Calculated properties

crystal & symmetry & functional & bulk modulus K [GPa] & experimental value \\
\hline
CsRh$_{48}$Te$_{8}$ & P2/m & r2SCAN+rVV10 & 50 & - \\
Ni$_{5}$Ge$_{3}$ & I4/mmm & DFT (r2SCAN) & 175 & - \\
HfPt$_{5}$Al & P4/mmm & DFT (r2SCAN) & 216 & - \\
Fe4CoP4 & Cm & DFT (r2SCAN) & 131 & - \\
HgHfO$_{3}$ & Pnma & DFT-PBEsol & 173 & - \\
NiV$_{2}$O$_{6}$ & C2/m & r2SCAN+U & 36 & - \\
Si$_{2}$P$_{2}$H$_{7}$ & P-1 & DFT (r2SCAN) & 4 & - \\
WS4 & C2/c & r2SCAN+rVV10 & 19 & - \\
Ca$_{2}$ZnGeO$_{5}$ & Pnma & DFT (r2SCAN) & 140 & - \\
SiC & R-3m & DFT (r2SCAN) & 222 & SiC (β (cubic), F-43m): bulk modulus 224 GPa \\
Rb$_{2}$Ti$_{6}$O$_{6}$N$_{3}$ & P-31m & DFT (r2SCAN) & 137 & - \\
V$_{2}$O$_{5}$·3H$_{2}$O & C2 & r2SCAN+rVV10 & 41 & - \\
LiB$_{26}$N$_{26}$ & P-3 & r2SCAN+D4 & 148 & - \\
MnTi7O16 & Pmm2 & DFT (r2SCAN) & 197 & - \\
BiAlO$_{4}$ & P-42$_{1}$m & DFT (r2SCAN) & 181 & - \\
CoZr$_{16}$Br$_{31}$ & R3m & r2SCAN+rVV10 & 35 & - \\
Hf$_{5}$Te$_{2}$ & I4/mmm & r2SCAN+rVV10 & 61 & - \\
Ga$_{12}$O$_{17}$S & Cm & DFT (r2SCAN) & 178 & - \\
ZrSiBi & P4/nmm & r2SCAN+rVV10 & 105 & - \\
DyVO4 & I41/a & DFT (r2SCAN) & 162 & bulk modulus 153 GPa (powder, high-pressure XRD in boron nitride) \\
Ra$_{2}$BaLaPd$_{4}$ & Pm & DFT (r2SCAN) & 36 & - \\
Li$_{2}$MgPd$_{2}$ & R-3m & DFT (r2SCAN) & 68 & - \\
Th(CN$_{2}$)$_{2}$ & R-3 & DFT (r2SCAN) & 23 & - \\
HgIn$_{2}$GeN$_{4}$ & I-42m & DFT (r2SCAN) & 147 & - \\